Crystal & Space group & Case & Theory & Volume [Å^3/atom] & experiment \\
\hline
Co3Al2Si & P4/mmm, #123 & AFM, alternating (100) planes & DFT-r2SCAN & 11.2 & - \\
Ga6AlN6As & R3m, #160 & pressure: 2 GPa & PET-MAD-S 1.6 (machine-learned potential) & 12.3 & - \\
Ga2InNAs2 & P3m1, #156 & - & PET-OMat-S (machine-learned potential) & 21.4 & - \\
POF & P2_1, #4 & under uniaxial strain of +1.2% in the [001] direction & rVV10 & 16.0 & - \\
InPbSb & R3m, #160 & - & SOGGA & 29.8 & - \\
Ca3In4Al2 & C2/m, #12 & - & PET-MAD-S 1.6 (machine-learned potential) & 25.4 & - \\
C14 TaCo2 & P63/mmc & +2.4% biaxial strain in the (10-10) plane & DFT-r2SCAN & 12.7 & unstrained TaCo2 (Fd-3m): volume 12.59 Å³/atom (diffraction) \\
Sr3Cu2Zn2As4 & P-3m1 & - & DFT-r2SCAN & 22.4 & - \\